Simulation summary

InNbO4 (P-4m2) was studied in r2SCAN, where its calculated band-gap energy equals 2.36 eV. Within PBE+rVV10L, trigonal Se1 Te1 W1 (P-3m1) is found to have a cell volume per atom of 23.2 Å³ per atom. orthorhombic ordered Ga0.25Al0.75Sb (Pmm2) was studied in PET-OMAD-S (machine-learned potential), where its cell volume per atom equals 27.8 Å³ per atom. monoclinic Fe1 Ni1 (C2/m) (+0.75% equibiaxial strain in (100)) was studied in PBE, where its cell volume per atom equals 11.5 Å³ per atom. In the lab, unstrained Fe1 Ni1 (P4/mmm) shows a volume of 11.49 Å³/atom (diffraction). zinc blende BP was studied in PET-OMAD-S+D3(BJ) (machine-learned potential), where its compression modulus equals 166 GPa. As measured, it has a bulk modulus of 174 GPa (zinc blende, powder, 300 K, XRD in diamond anvil cell). Within PBE, trigonal Sb2 Si1 Zn1 (P3m1) (uniaxial strain ∥ [0001]: +1.2%) is found to have a calculated band-gap energy of 0.00 eV. A 2D slab of S1 Se3 Sn1 Ti1 (uniaxially strained by -2% along a shortest lattice vector) was studied in PBE (remark: doubtful), where its WF equals 5.53 eV. Within PBEsol, rhombohedral ordered In0.5Ga0.5N (R3m) is found to have a cell volume per atom of 13.4 Å³ per atom. Sr2HfZrO6 (Amm2) was studied in HSE06@PBE, where its calculated band-gap energy equals 5.39 eV. orthorhombic O4 Si1 Ti1 (Cmmm) was studied in r²SCAN+D3(BJ), where its lowest optical phonon frequency at Γ (imaginary shown as negative) equals 131.9 1/cm. gamma-CuI (+1% equibiaxial strain in (111)) was studied in PET-MAD-S 1.6 (machine-learned potential), where its cell volume per atom equals 27.5 Å³ per atom. As measured, unstrained CuI (F-43m) has a volume of 27.74 Å³/atom (diffraction). Within PET-MAD-S 1.6 (machine-learned potential), rhombohedral C1 Si1 Ta1 Zr1 (R3m) is found to have a cell volume per atom of 14.9 Å³ per atom. Within PBE, orthorhombic Nb2 Ni2 Pd7 V1 (Pmmn) is found to have a largest local spin magnetic moment μ_spin of 0.650 μ_B. tetragonal Ba2 O4 Ti1 (I4/mmm) was studied in optB88-vdW, where its cell volume per atom equals 15.8 Å³ per atom. Measurements on Ba2 O4 Ti1 (P21/c) find a volume of 17.61 Å³/atom (diffraction). orthorhombic C4 Nb1 Ta2 Ti1 (Cmmm) (+0.8% equibiaxial strain in (001)) was studied in PBE, where its cell volume per atom equals 11.1 Å³ per atom. orthorhombic O5 S1 Sn1 (Pnma) was studied in LDA (remark: doubtful: it includes the strain energy of another functional's geometry), where its heat of formation equals -1.62 eV atom⁻¹.